Calculated properties

Crystal	Symmetry	System	experiment	Theory	Remark	Result
BaCu₂O₃	Cmmm	under biaxial strain of +1% in the (001) plane	-	GAM	-	calculated E_gap 0.0 eV
CsCu₂Br₃	Cmcm	-	optical gap = 3.89 eV (powder, photoluminescence excitation peak at room temperature)	HSE03	-	calculated E_gap 3.2 eV
MnRu₂In₃	P4/mmm	constrained to the MnCo₂In₃ lattice	-	DFT-r2SCAN	-	calculated E_gap 0.0 eV
CsSn4Bi3	P4/mmm	-	-	PET-OMat-S (machine-learned potential)	without LO-TO splitting	maximum zone-center phonon frequency (no LO-TO splitting) 138 1/cm
ZrTi₇Au₂Ag₂	I4mm	under biaxial strain of +1.5% in the (001) plane	-	DFT-r2SCAN	-	density of states N(E) averaged over approximately EF ± 0.4 eV 0.665 states/eV per atom; strain energy per atom 2.108 meV per atom; avg. in-plane stress (+ = tension) 1.471 GPa
In3Ga5As8	R3m	R3m order with 25% unlike pairs	-	PET-OMAD-S (machine-learned potential)	-	V/N 25 Å3/atom
PtMn	P4/mmm	under biaxial strain of +3% in the (100) plane	-	MS-PBEl	doubtful: the run may have ended in a false, metastable or unconverged electronic or spin state	density of states N(E) averaged over approximately EF ± 0.4 eV 0.434 states/eV per atom
K₂LiGaF₆	Fm3̄m	-	-	DFT-r2SCAN	-	V/N 12 Å3/atom
Ge₂Bi₂S₅	-	2D sheet, constrained to the Ge₂Bi₂Se₅ lattice	-	HSE12s	-	VBM depth below vacuum 6.3 eV
CaPd3Ge	Imma	on the lattice of BaPd3Ge	-	DFT-r2SCAN	-	density of states N(E) averaged over approximately EF ± 0.2 eV 0.404 states/eV per atom; Hill shear modulus 21.43 GPa; Hill Young's modulus EH 55.13 GPa; Poisson's ratio νH in the Hill approximation 0.286; polycrystalline P-wave velocity 3.298 km/s; vt (polycrystal) 1.804 km/s
GaAl₂N₂As	P3m1	-	-	DFT (LDA)	doubtful: it includes the strain energy of another functional's geometry	ΔEf -0.8 eV per atom
Bi3SbO2S4	Cm	at 4.5 GPa	-	sX-LDA	-	calculated Eg^dir 1.423 eV